Computed values

MACE-MPA-0 (machine-learned potential) run on Ba2 Cu3 O7 Y1 [No. 47], +3% uniaxial strain parallel to [100] finished: volume = 13.9 Å³/atom; vs experimental value: unstrained Ba2 Cu3 O7 Y1 (Pmmm): volume = 13.25 Å³/atom (diffraction)